Q: What does LDA give for CSi$_2$Sn$_3$ (I$\bar{4}$m2)?
A: The density is 5.237 g/cm³, the mean distance to the nearest neighbour is 2.407 Å, the lattice constant a is 3.978 Å, the lattice constant c is 17.01 Å and the mean distance from the Sn site to its 4 nearest neighbours is 2.448 Å.

Task: estimate the LDA result for Co5N8 (F-43m) (on the lattice of Co5O8).
Answer: magnetic moment 0.0 μB per atom

Experimentally, unstrained O2Sn (P42/mnm) has a volume of 11.91 Å³/atom (diffraction).
Task: estimate the LDA result for scrutinyite-type O$_2$Sn (+2% biaxial strain parallel to (010)).
Answer: volume 12 Å³ per atom

Task: estimate the LDA result for SnGeSe4 (P-3m1) (remark: doubtful: it includes the strain energy of another functional's geometry).
Answer: formation energy -0.2 eV per atom

Experiment gives Mg0.25Zn0.75O (alloy, wurtzite, P63mc) a band gap of 3.8 eV (film, 300 K, optical absorption).
Task: estimate the HSE06@PBE result for ordered Mg$_{0.25}$Zn$_{0.75}$O (P3m1) (ε_[0001] = +2%, uniaxial).
Answer: computed band gap 2.9 eV

Task: estimate the GW (G0W0 from PBEsol) result for ordered MoSe$_{0.5}$Te$_{1.5}$ (P3m1) (ε_[0001] = -1.6%, uniaxial).
Answer: computed band gap 0.8 eV

Task: estimate the PET-OMat-S (machine-learned potential) result for Ga3AlP4 (Amm2).
Answer: volume 21 Å³ per atom

Task: estimate the rev-vdW-DF2 result for Bi$_2$GeSb$_2$Te$_7$ (P$\bar{3}$m1) (+1.5% biaxial strain parallel to (0001)).
Answer: volume 33 Å³ per atom

As measured, ZrSiS (P4/nmm) has a volume of 16.86 Å³/atom (diffraction).
Q: What does PET-MAD-S 1.6 (machine-learned potential) give for ZrSiS (P4/nmm)?
A: The volume is 17 Å³ per atom.

Q: What does PBE give for ordered Sr$_{0.5}$Ba$_{0.5}$TiO$_3$ (Amm2)?
A: The formation energy is -3.1 eV per atom.

Q: What does PBE give for VW3Ge2Si6 (Cm) (remark: doubtful: it includes the strain energy of another functional's geometry)?
A: The formation energy is -0.2 eV per atom.

Task: estimate the PET-MAD-S 1.6+D3(BJ) (machine-learned potential) result for Li$_8$O$_6$Ti (R$\bar{3}$).
Answer: volume 8 Å³ per atom

Task: estimate the PBEsol result for AlC$_2$Ti$_3$ (P6$_3$/mmc).
Answer: density of states within about 0.4 eV of the Fermi level 0.315 states/eV per atom

Task: estimate the r²SCAN+D3(BJ) result for ordered W$_{0.25}$Mo$_{0.75}$STe (Pm) (+1% biaxial strain parallel to (001)).
Answer: volume 22 Å³ per atom

Q: What does HSE06@PBE give for CdO$_2$Sn (P2$_1$/m) (P = 3 GPa)?
A: The computed smallest direct gap is 1.424 eV.

Q: What does rev-vdW-DF2 give for Ge$_2$SbTe$_5$Ti (P3m1) (ε_[11$\bar{2}$0] = -3%, uniaxial)?
A: The mean transverse strain is 1.017 %.